First-principles data

According to HSEsol, the La4In3 (10-10) surface (R-3) (8.4 Å film) has a work function of 3.2 eV.
At the HSE06 level, Co2PdSe4 (C2/m) shows a volume of 18 Å³/atom.
According to PBEsol, Li2SeO4 (P4122) has a mean electron mass of 0.78 m_e.
At the HSE06 level, the Fe4CoGa2 (0001) surface (R-3m) (11.6 Å film) shows a net moment of 1.8 μB/atom.
According to PBEsol, the VNbO4 (100) surface (Cmm2) (9.9 Å film) has a density of states within about 0.2 eV of the Fermi level of 0.414 states/eV per atom and a spin polarisation near the Fermi level of 37.07 %.
According to r²SCAN, Rh_Ir in LaIrO4 (P21/c) (1 in 4) has a net spin moment of the cell of 3.986 μB.
At the PBEsol level, Na2CuCl3 (I4/mmm) shows a bulk modulus of 33 GPa.
At the PBEsol+DMFT level, Cs substituting for Ba (site 2 of 2) in Ba4CoTaO8 (Cmmm) (1 in 12) shows a largest lasting moment of a d shell in the paramagnet of 3.661 μB and a largest instantaneous moment of a d shell of 3.701 μB.
At the AM05 level, As_Co in Co2AlSi2 (P-3m1) (1 in 12) shows a density of states within about 0.4 eV of the Fermi level of 0.293 states/eV per atom.
At the r²SCAN level, the V5Al3 (100) surface (I4/mmm) (9.1 Å film) shows a density of states within about 0.2 eV of the Fermi level of 0.825 states/eV per atom.
According to HISS, the (11-20) surface of ThCd2 (P6/mmm) (7.5 Å film) (remark: doubtful) has a density of states within about 0.2 eV of the Fermi level of 0.891 states/eV per atom.
According to r²SCAN, the (001) surface of WIr2Al8 (Immm) (16.5 Å film) has a mean distance to the nearest neighbour of 2.564 Å, a distance between the film's outermost nuclei of 15.04 Å and a shortest distance between two atoms of 2.440 Å.
At the optB88-vdW level, the AuZnGe (110) surface (F-43m) (8.6 Å film) (remark: doubtful) shows a density of states within about 0.2 eV of the Fermi level of 0.420 states/eV per atom.
At the HSE06 level, NiB (C2/c) shows a density of states within about 0.4 eV of the Fermi level of 0.357 states/eV per atom.
According to HSE06, W substituting for Mn (next to 7 Al and 5 Mn) in γ2-Mn5Al8 (R3m) (1 in 10) has a density of states within about 0.4 eV of the Fermi level of 0.351 states/eV per atom, a spin polarisation near the Fermi level of -16.18 %, a net spin moment of the cell of 29.76 μB and a largest spin moment on one atom of 3.727 μB.
According to HSE06, Ag2CuSnSe4 (I-4) has a density of states within about 0.2 eV of the Fermi level of 0.529 states/eV per atom.
At the HSE06 level, Te_S in Ag2CuSbS4 (I-42m) (1 in 16) shows a substitution energy of 0.5 eV.
At the SCAN+rVV10 level, LuS2 (C2/m) shows a hole mass (harmonic mean over directions) of 0.816 m_e.
According to HISS, As_O (4-fold site) in Zn3V2O8 (Cmce) (1 in 16) (remark: doubtful) has a computed widest gap near the Fermi level of 1.180 eV. In experiments on undoped Zn3V2O8 (Cmce), the band gap is 2.96 eV (powder, UV-vis absorption edge with integrating sphere).
According to CHGNet 0.3.0 (machine-learned potential), W2AlInO8 (C2/c) has a shear modulus (Hill average) of 57.92 GPa, a Young's modulus (Hill average) of 155.7 GPa, a highest zone-centre vibration of the computed cell of 680.9 cm⁻¹, an energy of mixing from WAlO4 and WInO4 in the I41/a structure of 14.12 meV/atom, a Poisson's ratio (Hill average) of 0.344 and a longitudinal speed of sound in a polycrystal of 5.684 km/s.
At the HSE06 level, Y10In3Sn3 (P-62m) shows a density of states within about 0.4 eV of the Fermi level of 0.523 states/eV per atom.
At the r²SCAN level, CaAg3Ga3 (P21/m) shows a density of states within about 0.4 eV of the Fermi level of 0.350 states/eV per atom.
According to r²SCAN, the (100) surface of YCo2Si2 (I4/mmm) (3.8 Å film) has a mean distance to the nearest neighbour of 2.337 Å, a distance between the film's outermost nuclei of 2.420 Å and a shortest distance between two atoms of 2.253 Å.
At the HSE06 level, S_Cu× in Tl2Cu2ZrS4 (C2/m) (27-atom cell) shows a computed gap between filled and empty levels of 0.000 eV.